Simulation summary

r²SCAN predicts that rhombohedral NaLi2AlF6 (R3, rhombohedral) has a magnetic moment per atom of 0.0 μB/atom.
r2SCAN+rVV10 gives orthorhombic BaAg2O4 (Cmmm, orthorhombic) a ΔHf of -1.0 eV/atom.
vdW-DF3-opt2 gives cubic SnNH (P2_13, cubic) a volume per atom of 14 Å3/atom.
GGA-PBE gives orthorhombic thallium fluoride (TlF) (Cmcm, orthorhombic) a ΔHf of -1.7 eV/atom. In the lab, TlF (distorted NaCl) shows a formation enthalpy of -1.69 eV/atom.
r2SCAN+U predicts that monoclinic Ba2CrO4 (C2/m, monoclinic) (remark: the magnetic order is undecided) has a magnetic moment per atom of 0.0 μB/atom.
r2SCAN+rVV10 predicts that monoclinic BaGdCl5 (C2/c, monoclinic) has a density of 4.37 g/cm3, an energy relative to the most stable decomposition products of -6 meV per atom and a cohesive energy of the solid of 4.72 eV/atom.
r²SCAN gives orthorhombic ScOs2Si2 (Pbcm, orthorhombic) a calculated Eg of 0.0 eV.
r2SCAN+U predicts that bixbyite-type nickel(III) oxide has a calculated Eg of 0.0 eV.
GGA-PBE predicts that trigonal TiVF6 (P-31c, trigonal) has a ΔHf of -3.1 eV/atom.
r2SCAN+U gives triclinic PbCo2H3O2(PO4)2 (P-1, triclinic) a volume per atom of 10 Å3/atom.
r²SCAN predicts that rhombohedral Co7Mn2Se8 (R3m, rhombohedral) has a density of 5.66 g/cm3, a cohesive energy of the solid of 3.85 eV/atom and a density of states at the Fermi level of 0.235 per eV per atom.
r²SCAN predicts that tetragonal ZrMn (P4/mmm, tetragonal) has a ΔHf of 0.0 eV/atom.
GGA-PBE predicts that cubic Ca3AsBr3 (Pm-3m, cubic) has a volume per atom of 30 Å3/atom.
r2SCAN+rVV10 gives orthorhombic Rb2Ag2HfSe4 (C222, orthorhombic) a volume per atom of 29 Å3/atom.
RPBE gives double perovskite LiBa2OsO6 (compare: elements) a V_RPBE of 14.18 Å3/atom, a ΔEf (RPBE) of -1.896 eV/atom and a maximum local magnetic moment (RPBE) of 0.35 μ_B. In experiments on it, the volume is 13.31 Å³/atom (diffraction).
r²SCAN gives trigonal SrBe2Sb2 (P-3m1, trigonal) a density of 4.87 g/cm3, an energy relative to the most stable decomposition products of 79 meV per atom and a cohesive energy of the solid of 3.30 eV/atom.